When HfZr₅N₆ (space group C2/m, monoclinic) (uniaxial strain ε = +1.5% along [010]) is calculated with r²SCAN, the N(E) within ~0.4 eV of EF is 0.310 states/eV per atom.

We ran SevenNet-l3i5 (machine-learned potential) on InGaAlN₃ (space group P3m1, trigonal) (uniaxial strain ε = +1.2% along [11-20]) and found that its cell volume per atom is 13 Å³ per atom.

We ran GGA-PBEsol on ε-Au₃In and found that its cell volume per atom is 18 Å³ per atom. Measurements on it find a volume of 17.98 Å³/atom (diffraction).

When CsCl-type LiMg is calculated with PET-MAD-S 1.6 (machine-learned potential), the longitudinal sound velocity vl (polycrystalline) is 6.026 km/s, the transverse sound velocity vt of the polycrystalline aggregate is 3.432 km/s and the elastic Debye temperature θD is 417.1 K.